Simulation summary

When unstrained MgSiN2 (wurtzite-type superstructure, orthorhombic, Pna21) is measured, the band gap is 5.6 eV (powder, X-ray absorption and emission spectroscopy). orthorhombic MgSiN2 in Pna21 (+2.4% uniaxial strain along [100]) was studied in HSE06 hybrid DFT, where its computed bandgap energy equals 5.38 eV.
rhombohedral Zn3Cd2Se3Te2 in R3m, rhombohedral was studied in HISS+SOC, where its computed bandgap energy equals 0.94 eV.
CsAgMgTe2 in I-4m2 (+3% uniaxial strain along [100]) was studied in B3LYP, where its computed bandgap energy equals 2.81 eV.
Within HSE06 hybrid DFT, Pb2MgSn2S5 in R-3m is found to have a computed bandgap energy of 0.32 eV.
tetragonal Cd2KCsAs2 in P4mm, tetragonal (at the lattice parameters of RbKCd2As2) was studied in HSEsol, where its computed bandgap energy equals 0.89 eV.
Within HSE06 hybrid DFT, orthorhombic Al2Ga2P3As in Fmm2, orthorhombic is found to have a computed bandgap energy of 2.08 eV.
Within HSE06 hybrid DFT, monoclinic GaAl2InBAs5 in Cm, monoclinic (+2% biaxial strain parallel to (001)) is found to have a computed bandgap energy of 1.25 eV.
Within HSE06 hybrid DFT, tetragonal IrV in I41/amd, tetragonal is found to have a computed bandgap energy of 0.00 eV.
BeO2 in Pa-3 was studied in HSE06 hybrid DFT, where its computed bandgap energy equals 6.55 eV.
cubic ZnSr2SeO6 in Fm-3m, cubic was studied in sX-LDA, where its computed bandgap energy equals 2.90 eV.
rhombohedral AuBa2P in R3m, rhombohedral was studied in rSCAN, where its computed bandgap energy equals 0.96 eV.
trigonal PtZrS3Te in P3m1, trigonal (-1% biaxial strain parallel to (0001)) was studied in r2SCAN+D3(BJ), where its computed bandgap energy equals 0.23 eV.
Within DFT-LDA, cubic Zr3HfN in Pm-3m, cubic is found to have a computed bandgap energy of 0.00 eV.
tetragonal lutetium arsenate in I41/amd, tetragonal (at a pressure of 6 GPa) was studied in HSE06 hybrid DFT, where its computed bandgap energy equals 6.22 eV.
A15 SnMo3 in Pm-3n, cubic (+1.6% (110) biaxial strain, out-of-plane dimension fixed) was studied in HISS, where its computed bandgap energy equals 0.00 eV.
SnGeO4 in Pmmm (+1.5% uniaxial strain along [100]) was studied in HSE06 hybrid DFT, where its computed bandgap energy equals 2.68 eV.
hexagonal Al2AgTi in P-6m2, hexagonal was studied in HSE06 hybrid DFT, where its computed bandgap energy equals 0.00 eV.
Within r2SCAN meta-GGA, orthorhombic CuMg in Cmcm, orthorhombic is found to have a computed bandgap energy of 0.00 eV.
cubic MnCr2Ta in F-43m, cubic was studied in HISS, where its computed bandgap energy equals 0.00 eV.
Within HSE06 hybrid DFT, monoclinic NiCoZr2 in P21/m, monoclinic (at a pressure of 12 GPa) is found to have a computed bandgap energy of 0.00 eV.
Within HSE06 hybrid DFT, orthorhombic Al2B3N5 in Imm2, orthorhombic is found to have a computed bandgap energy of 4.53 eV.
When Sb2SSe2 (alloy, Pnma) is measured, the band gap is 1.25 eV (nanostructure, optical absorption). monoclinic Sb2SSe2 in C2/m, monoclinic was studied in DFT-LDA, where its computed bandgap energy equals 0.00 eV.
Measurements on BaZrS3 (distorted perovskite, Pnma) find a band gap of 1.81 eV (ceramic, 300 K, photoluminescence). BaZrS3 in C2/m was studied in M11-L, where its computed bandgap energy equals 0.68 eV.
tetragonal PdPtCo2Si2 in P4mm, tetragonal (under uniaxial strain of +1.5% in the [110] direction) was studied in HSE06 hybrid DFT, where its computed bandgap energy equals 0.00 eV.
monoclinic Zn3HgCdS3Te2 in Cm, monoclinic was studied in r2SCAN meta-GGA, where its computed bandgap energy equals 0.70 eV.
Within HSEsol, rhombohedral SnB2TiS6 in R-3, rhombohedral (-0.5% biaxial strain parallel to (0001)) is found to have a computed bandgap energy of 0.79 eV.
cubic germanium diphosphide in Pa-3, cubic (at a pressure of 8 GPa) was studied in DFT (PBEsol), where its computed bandgap energy equals 0.00 eV.
Within DFT-LDA, orthorhombic La3As2Se in Immm, orthorhombic is found to have a computed bandgap energy of 0.00 eV.
Within TASK, PbAg2S2 in P-3m1 is found to have a computed bandgap energy of 1.14 eV.
K2BaTa2O7 in I4/mmm (at 16 GPa) was studied in DFT (PBEsol), where its computed bandgap energy equals 2.13 eV.
Within HSE06 hybrid DFT, TiTaSi2 in Immm is found to have a computed bandgap energy of 0.00 eV.
orthorhombic Nb2WMoS4Se4 in Pmm2, orthorhombic was studied in HSE03, where its computed bandgap energy equals 0.00 eV.